First-principles data

CoPt8 [I4/mmm], (100) surface, 12.4 Å film by HSE => computed electronic band gap 0.00 eV
Pd6Au5Ag [P2/m], (001) surface, 13.7 Å film by r²SCAN => DOS within ~0.2 eV of E_F 0.636 states/eV per atom
mercury zinc selenide (Hg₂Zn₃Se₅) [Cm], Ga_{Zn} defect (site 1 of 3), 1 out of 9 by r2SCAN+rVV10 (remark: doubtful) => substitutional energy 1.09 eV
tantalum aluminum silicide (Ta₄AlSi) [I422], Ti_{Ta} defect, 1 out of 16 by r²SCAN => DOS within ~0.4 eV of E_F 0.567 states/eV per atom
Rb2VF2Br4 [I4/mmm] by HSE03 => net spin moment 0.11 μ_B/atom
Zr5Sb3P [P63/mcm], neutral Sb vacancy, 36-atom cell by r2SCAN+SOC => DOS within ~0.4 eV of E_F 0.537 states/eV per atom
A15 Nb₃Au, La_{Nb} defect, 16.7% La doping by r2SCAN+SOC => DOS within ~0.4 eV of E_F 0.908 states/eV per atom
Gd₃CI₃ [P2₁/m] by r²SCAN => DOS within ~0.4 eV of E_F 0.332 states/eV per atom, spin polarization near the Fermi level -24.85 %, largest atomic spin magnetic moment 6.875 μB
Ti-Ru-Ni-Al compound Ti₂Ru₃Ni₂Al₃ [P4mm], Pt_{Ni} defect (next to 4 Al, 4 Ni, 2 Ru and 4 Ti), 1 out of 8 by HSE => substitutional energy -1.29 eV
lithium thallium gallium fluoride (LiTl₂GaF₆) [P3̄m1], (112̄0) face, 11.7 Å thin film by HSE => electron affinity 2.08 eV
WSnS₃Se [Imm2], (110) face, 15.3 Å thin film by LDA => DOS within ~0.2 eV of E_F 0.417 states/eV per atom
Sr-Mg-Zn compound Sr₄MgZn₃ [Pmm2], Hf_{Sr} defect (next to 2 Mg and 5 Zn), 1 out of 16 by r²SCAN => substitutional energy 1.47 eV
TaMo₃S₆Te₂ [Cm] by rev-vdW-DF2 (remark: doubtful: it includes the strain energy of another functional's geometry) => E_f -0.85 eV per atom
sodium strontium tin chloride (Na₂SrSnCl₆) [R3], V_{Cl}⁰ defect (site 1 of 2), calculated in a cell of 30 atoms by HISS => computed widest gap in the density of states around E_F 2.583 eV, computed energy separation between the highest filled and lowest empty states 1.756 eV, total spin magnetic moment of the cell 1 μB, largest atomic spin magnetic moment 0.325 μB
GeAs₂ [Pbam], isolated sheet, 2L by HSE06+D3(BJ) => computed electronic band gap 1.41 eV [observed: bulk GeAs2 (Pbam): band gap = 1.06 eV]
Sc₆SbAs₃S₂ [P1̄], Y_{Sc} defect (next to 3 As, 2 S and 1 Sb), 1 out of 18 by GGA-PBEsol => substitutional energy -0.24 eV